{"compound": "GeLi2O3", "space_group": "Cmc21, No. 36", "method": "HSEsol", "maximum phonon frequency at Γ with the non-analytical term correction [1/cm]": 927}
{"compound": "Ba4Ga4Se12Sn", "space_group": "P-421c, No. 114", "method": "HSEsol", "atomic volume [Å³ per atom]": 28.4, "observed": "volume = 28.69 Å³/atom (153 K, diffraction)"}
{"compound": "KVO3", "space_group": "Pbcm", "method": "PBE+D3", "theoretical band gap [eV]": 3.02, "observed": "band gap = 3.1 eV (powder, 295 K, diffuse reflectance)"}
{"compound": "rutile ZnF2", "space_group": "P42/mnm", "method": "r2SCANh", "formation energy from the elements [eV/atom]": -2.65, "observed": "formation enthalpy = -764.4 kJ/mol (298 K, fluorine bomb calorimetry)"}
{"compound": "NdAlGe", "space_group": "I41md", "method": "BEEF-vdW", "atomic volume [Å³ per atom]": 22.5}
{"compound": "bromargyrite (AgBr)", "system": "on the r2SCAN structure", "method": "HISS", "theoretical E_g^dir [eV]": 4.40, "observed": "AgBr (phase not stated): smallest direct gap = 4.44 eV (4.2 K, exciton peak plus binding energy, optical absorption)"}
{"compound": "gurimite (Ba3O8V2)", "method": "r2SCAN0", "theoretical band gap [eV]": 6.64, "observed": "band gap = 3.8 eV (powder, diffuse reflectance)"}
{"compound": "trigonal Se", "space_group": "P3221, No. 154", "method": "B3LYP", "remark": "it relaxed far from the starting structure", "theoretical band gap [eV]": 2.99, "observed": "band gap = 1.8 eV (grey (trigonal))"}
{"compound": "CaF2", "space_group": "Fm-3m, No. 225", "method": "RPBE", "formation energy from the elements [eV/atom]": -3.79, "observed": "formation enthalpy = -1228 kJ/mol, or -4.2425 eV/atom (298 K)"}
{"compound": "antifluorite Rb2S", "space_group": "Fm-3m, No. 225", "method": "LAK", "unit cell dimension a [Å]": 7.743, "observed": "a = 7.65 Å (antifluorite)"}
{"compound": "chalcopyrite CuGaS2", "method": "LAK", "B_0 [GPa]": 80, "observed": "bulk modulus = 96 GPa (chalcopyrite)"}
{"compound": "galena (PbS)", "method": "optB86b-vdW", "formation energy from the elements [eV/atom]": -0.60, "observed": "formation enthalpy = -98.3 kJ/mol, or -0.509 eV/atom (galena, 298.15 K)"}
{"compound": "GaZr2", "space_group": "I4/mcm, No. 140", "method": "MS2", "atomic volume [Å³ per atom]": 20.1, "observed": "volume = 20.39 Å³/atom (diffraction)"}
{"compound": "Mo3O8Zn2", "space_group": "P63mc, No. 186", "system": "on the r2SCAN+U structure", "method": "HISS", "theoretical E_g^dir [eV]": 3.50, "observed": "smallest direct gap = 1.9 eV (single crystal, photoelectrochemical photocurrent spectrum)"}
{"compound": "Ag2KPS4", "space_group": "I-42m, No. 121", "method": "vdW-DF2", "formation energy from the elements [eV/atom]": -0.56}
{"compound": "scheelite-type GeO4Zr", "method": "PBE+D3", "B_0 [GPa]": 211, "observed": "bulk modulus = 238 GPa"}